Simulation summary

Compound; Space group; Functional; Remark; Volume [Å³ per atom]; lab value
HfZrTi2O8; P2; vdW-DF-cx; -; 11.2; -
wurtzite CdS; -; PBEsol; -; 24.8; volume = 25.12 Å³/atom (diffraction)
HfTi2Zr3N4; Cm; PW91; -; 13.6; -
CoCuAl3; P3m1; PBEsol; -; 13.9; -
Si3Ge; Cc; PET-OMAD-S (machine-learned potential); -; 18.6; -
Al2AsN; Cm; MACE-MPA-0 (machine-learned potential); doubtful: it relaxed to a cell whose proportions differ from the given one's by over 8%; 15.9; -
CoCu; P-6m2; MACE-MPA-0 (machine-learned potential); -; 11.4; -
Cs2AgInBr2Cl4; I4/mmm; PBEsol; -; 29.5; -
BaSr3Zr2O8; Amm2; SevenNet-0 (machine-learned potential); -; 16.4; -
HfNb2VC4; R3m; PBE; -; 11.0; -
Pt2Co2Ga3Al3; Pm; PBE; -; 15.1; -
InAl2P3; P3m1; PET-OMat-S+D3(BJ) (machine-learned potential); -; 21.9; -